Computed values

orthorhombic BaEr$_2$ZnO$_5$ (Pnma) by r2SCAN0 (remark: 4f levels left out) -> calculated direct gap E$_g$^dir 5.83 eV
perovskite EuMnO$_3$ by rev-vdW-DF2 -> net magnetization 0.63 μB/atom
CsGeI3 (R3m) by r2SCAN-L -> formation enthalpy -0.91 eV/atom
monoclinic Tl$_2$Hg$_3$Se$_4$ (C2/c) by DFT-HSE06 -> calculated energy band gap 2.13 eV; vs experiment: optical gap = 1.57 eV (at an unstated temperature)
chalcopyrite CdSnAs2 (I-42d) by HSE06+D3 -> atomic volume 27.2 Å³ per atom
orthorhombic Ag$_2$WO$_4$ (Pnn2), single point on the r2SCAN geometry by DFT-HSE06 -> calculated energy band gap 2.91 eV; vs experiment: optical gap = 3.22 eV (at an unstated temperature, on a commercial sample)
AgNbO3 (Pbcm) by DFT-r2SCAN -> atomic volume 12.2 Å³ per atom; vs experiment: volume = 12.15 Å³/atom (292 K, diffraction)
NH6AsO4 (I-42d) by revPBE+D3 -> atomic volume 9.4 Å³ per atom; vs experiment: volume = 9.53 Å³/atom (diffraction)
bismuthinite (Bi2S3) (Pnma) by r2SCANh -> calculated direct gap E$_g$^dir 2.21 eV; vs experiment: Bi2S3 (Pnma): smallest direct gap = 1.7 eV (electrodeposited film)
rhombohedral VCl$_3$ (R$\bar{3}$) by revPBE (remark: it relaxed far from the starting structure) -> formation enthalpy -1.23 eV/atom; vs experiment: formation enthalpy = -1.5 eV/atom (298 K)
orthorhombic YAu$_3$ (Pmmn) by HSE06, corrected for spin-orbit coupling -> formation enthalpy -0.72 eV/atom
monoclinic Na$_2$In$_2$GeS$_6$ (Cc) by B3LYP -> calculated energy band gap 3.48 eV; vs experiment: band gap = 3.17 eV (powder, 298 K, UV-vis diffuse reflectance)
Na2O2 (P-62m) by vdW-DF-cx -> atomic volume 12.6 Å³ per atom; vs experiment: volume = 12.40 Å³/atom (diffraction)
tetragonal YAg$_2$ (I4/mmm) by HSE06+D3 -> lattice parameter along the a axis 3.649 angstrom, lattice constant c 9.088 angstrom; vs experiment: a = 3.701, c = 9.201 Å (MoSi2 type)
cubic perovskite KNiF$_3$ by r2SCAN+U -> polycrystalline shear modulus G 46.1 GPa, Young's modulus of a randomly oriented polycrystal 117 GPa, isotropic Poisson ratio ν 0.272, single-crystal elastic constant C11 165 GPa, single-crystal elastic constant C12 46.3 GPa, single-crystal elastic constant C13 46.3 GPa; vs experiment: shear modulus = 45.6 GPa (perovskite, 298 K, Hill average of measured single-crystal constants, ultrasonic pulse), Poisson's ratio = 0.273 (cubic perovskite, 298 K, Hill average of measured single-crystal elastic constants, ultrasonic pulse)
foordite SnNb$_2$O$_6$, single point on the r2SCAN geometry by CAM-B3LYP -> calculated energy band gap 5.35 eV; vs experiment: band gap = 2.4 eV